{"formula": "Fe₂Co₃Ge", "sg": "P3̄m1", "case": "[0001] axis strained uniaxially by -1%", "xc": "DFT (LDA)", "total magnetic moment per atom [μ_B/atom]": 1.70}
{"formula": "WRu2Ag", "sg": "Ama2", "case": "on the lattice of WRu2Ir", "xc": "DFT-HSE06", "electronic DOS in a window of about ±0.2 eV centered on the Fermi energy [states/eV per atom]": 0.586}
{"formula": "CuIn₄AlTe₈", "sg": "P4̄2m", "xc": "DFT (LDA)", "E_f [eV atom⁻¹]": -0.30}
{"formula": "GeSi2", "sg": "P-3m1", "xc": "DFT-PBEsol", "lowest zone-center optical phonon frequency (negative if imaginary) [cm-1]": 73.75, "lattice thermal conductivity (κxx + κyy + κzz)/3 at 300 K [W m-1 K-1]": 65.77, "κL perpendicular to c at 300 K [W m-1 K-1]": 71.43, "κL along the c axis at 300 K [W m-1 K-1]": 54.47, "average κL at 300 K (isotopically pure) [W m-1 K-1]": 74.83}
{"formula": "GaAl₂N₃", "sg": "I4/mmm", "case": "(001) plane strained biaxially by +1.6%", "xc": "DFT-HSE06", "calculated band gap [eV]": 3.89, "measured": "GaAl2N3 (alloy, P63mc): band gap 4.87 eV (film, optical transmittance and reflectance)"}
{"formula": "CaMg₂Au₃", "sg": "P4/mmm", "xc": "DFT-r2SCAN", "E_f [eV atom⁻¹]": -0.67}
{"formula": "AlSbAs₂", "sg": "Cm", "xc": "DFT-PBEsol", "average volume per atom [Å³/atom]": 22.0}
{"formula": "W₃MoS₅Se₃", "sg": "P3m1", "case": "[112̄0] axis strained uniaxially by -0.8%", "xc": "B3LYP", "calculated band gap [eV]": 1.56}
{"formula": "Ba₂SbH", "sg": "P4/nmm", "xc": "DFT-PBEsol", "calculated direct band gap [eV]": 0.561}
{"formula": "rhombohedral Al₄C₃", "case": "+2.25% shear deformation between [11̄00] and [0001]", "xc": "DFT-HSE06", "calculated band gap [eV]": 2.14, "measured": "unstrained Al4C3 (R-3m): band gap 2.0 eV (approximate value)"}
{"formula": "Na₂GaAlO₄", "sg": "I4̄", "xc": "WC", "remark": "doubtful", "mh* (harmonic average over directions) [m_0]": 2.857}
{"formula": "YNbO₄", "sg": "P2/c", "case": "at 5 gigapascals", "xc": "DFT-PBEsol", "remark": "without LO-TO splitting", "highest-frequency Γ mode without LO–TO splitting [cm-1]": 806, "measured": "YNbO4 (M fergusonite (monoclinic), C2/c) at ambient pressure: highest zone-centre phonon 832 cm⁻¹ (Raman-active modes only, Raman spectroscopy)"}